How well do first-principles methods describe vacancy-ordered double perovskite Rb2TeI6 (P4/mnc)?

### Band gap
| source | value | notes |
|---|---|---|
| r²SCAN | 1.74 eV | calculated |
| PBE | 1.63 eV | calculated |
| experiment | 1.43 eV | optical gap, optical |
| experiment | 1.46 eV | optical gap, 300 K, diffuse reflectance |

### Lattice constant c
| source | value | notes |
|---|---|---|
| r²SCAN | 12.32 Å | calculated |
| HSE06 | 12.32 Å | calculated |
| experiment | 11.81 Å | - |

### Lattice constant a
| source | value | notes |
|---|---|---|
| r²SCAN | 8.1 Å | calculated |
| HSE06 | 8.197 Å | calculated |
| experiment | 8.136 Å | - |